Computed values

formula	symmetry	case	lab value	functional	remark	result
hexagonal Ta2Ti3N5	P-6m2	-	-	r2SCAN	-	DOS within ~0.2 eV of E_F 0.274 states/eV per atom; spin polarization P close to the Fermi level -72.02 %; largest local magnetic moment (spin contribution) 0.583 μ_B
TiNbZn2	P4/mmm	+2% uniaxial strain along [100], other dimensions held	-	HSE06	-	DOS within ~0.2 eV of E_F 0.484 states/eV per atom; mean Fermi velocity ⟨v_F⟩ 5.088 10⁵ m/s; strain energy per atom 3.996 meV per atom; applied uniaxial stress (σ > 0 for tension) 4.033 GPa
tetragonal lanthanum aluminum germanide	I41md	-	-	r2SCAN+rVV10	-	DOS within ~0.2 eV of E_F 0.176 states/eV per atom
D022 Pd3In	-	-1% biaxial strain in the (110) plane	-	PET-OMAD-S (machine-learned potential)	without LO-TO splitting	highest phonon wavenumber at q = 0 (without LO–TO splitting) 207 cm-1
tetragonal aluminum monoxycarbide	P-4m2	-2% biaxial strain in the (001) plane	-	PET-OMAD-S (machine-learned potential)	-	strain energy per atom 4.194 meV per atom; ⟨σ_∥⟩ (tension positive) -3.246 GPa
rhombohedral SrMgSSe	R3m	-	-	PBEsol	-	softest optical mode frequency at q = 0 (negative if unstable) 118.1 cm-1; average κ_L at 300 K 3.000 W/m-K; lattice thermal conductivity perpendicular to the c axis at 300 K 2.831 W/m-K; lattice thermal conductivity κ_L along c at 300 K 3.337 W/m-K; orientation-averaged phonon thermal conductivity at 300 K for isotopically pure material 3.036 W/m-K
tetragonal RbCaH2F	P4/mmm	+0.8% uniaxial strain along [100]	-	PET-MAD-S 1.6+D3(BJ) (machine-learned potential)	-	strain energy per atom 0.231 meV per atom; applied uniaxial stress (σ > 0 for tension) 0.502 GPa
tetragonal Mg2CuSn	P4/mmm	on the lattice of Mg2AuSn	-	HSE06	-	calculated band-gap energy 0.00 eV
gamma''-NbNi3	I4/mmm	-	-	HISS	-	softest optical mode frequency at q = 0 (negative if unstable) 190.1 cm-1
LiInS2	Pmn21	-	LiInS2 (Pna21): highest zone-centre phonon = 400 cm⁻¹ (at room temperature, by infrared reflectivity, on a single crystal)	PBEsol	without LO-TO splitting	highest phonon wavenumber at q = 0 (without LO–TO splitting) 423 cm-1
tetragonal InScCu2O2Te2	P4mm	at 15 GPa	-	HSEsol	-	softest optical mode frequency at q = 0 (negative if unstable) 84.08 cm-1
tetragonal MnNi	P4/mmm	on the lattice of MnCu	-	optB88-vdW	-	DOS within ~0.4 eV of E_F 1.135 states/eV per atom; largest local magnetic moment (spin contribution) 3.285 μ_B
cubic Sc3FeO	Pm-3m	-1.5% biaxial strain in the (111) plane, other dimensions held	-	r2SCAN	without LO-TO splitting	highest phonon wavenumber at q = 0 (without LO–TO splitting) 489 cm-1
monoclinic Ga3AlPN3	Pm	+1.6% uniaxial strain along [100], other dimensions held	-	PBEsol	without LO-TO splitting	highest phonon wavenumber at q = 0 (without LO–TO splitting) 606 cm-1
rhombohedral KMg2Cd2Sb3	R-3m	-	-	PBEsol	-	formation energy -0.32 eV per atom
tetragonal ScTi2Al4	I4/mmm	-	-	PBEsol	-	formation energy -0.41 eV per atom
orthorhombic NbRuIrCo	Pmmm	-	-	PBEsol	-	softest optical mode frequency at q = 0 (negative if unstable) 147.8 cm-1; electron-phonon mass enhancement parameter λ 0.378; electronic mean free path at T = 300 K 7.793 nm
monoclinic ScSeF	C2/m	-	-	r2SCAN+D3(BJ)	-	calculated band-gap energy 1.98 eV
hexagonal ZnTi5	P-6m2	-	-	PET-MAD-S 1.6 (machine-learned potential)	-	elastic stiffness constant C44 17.60 GPa; Poisson's ratio (Voigt–Reuss–Hill average) 0.394; polycrystalline P-wave velocity 4.973 km s⁻¹; transverse acoustic velocity v_T in polycrystalline form 2.084 km s⁻¹; Θ_D (elastic) 273.1 K
Ta5Re	P4/mmm	-	-	r2SCAN+rVV10	-	volume per atom 17.2 Å³/atom
trigonal Ta2Nb2CN	P3m1	-2% biaxial strain in the (11-20) plane	-	PBEsol	-	softest optical mode frequency at q = 0 (negative if unstable) 74.64 cm-1
cubic ZrCu2Ga	Fm-3m	-2.25% uniaxial strain along [111]	-	r2SCAN+rVV10+SOC	-	volume per atom 14.5 Å³/atom
Sn2Ge5C	Cmm2	+1.6% biaxial strain in the (100) plane, other dimensions held	-	AM05+SOC	-	calculated band-gap energy 0.00 eV
tetragonal zinc tin antimonide	I-42d	+1.2% biaxial strain in the (001) plane	-	optPBE-vdW	-	volume per atom 33.6 Å³/atom
tetragonal CaAuZn2Ge	I4mm	-	-	OFR2	-	DOS within ~0.2 eV of E_F 0.320 states/eV per atom
TaN	P-62m	at 4 GPa	TaN (ε, hexagonal, P-62m) at ambient pressure: band gap = 0 eV (a metal, no gap)	r2SCAN	-	calculated band-gap energy 0.00 eV
orthorhombic HfVB4	Pmma	2 + 2 superlattice	-	r2SCAN	-	electrical resistivity at 300 K 30.8 μΩ·cm
monoclinic ordered Ga0.25Al0.75P0.75As0.25	Pm	-	-	PBE0	-	calculated band-gap energy 2.73 eV
orthorhombic LiRhF4	Cmmm	-	-	rVV10	doubtful	hole effective mass (harmonic mean over directions) 4.276 mₑ
WCoCu	Imm2	-	-	WC	-	DOS within ~0.2 eV of E_F 0.636 states/eV per atom; mean Fermi velocity ⟨v_F⟩ 3.798 10⁵ m/s
RbVI3	P63/mmc	-	-	r2SCAN	not the ground state	formation energy -1.34 eV per atom
orthorhombic TaIrCu	Cmcm	-	-	r2SCAN	without LO-TO splitting	highest phonon wavenumber at q = 0 (without LO–TO splitting) 269 cm-1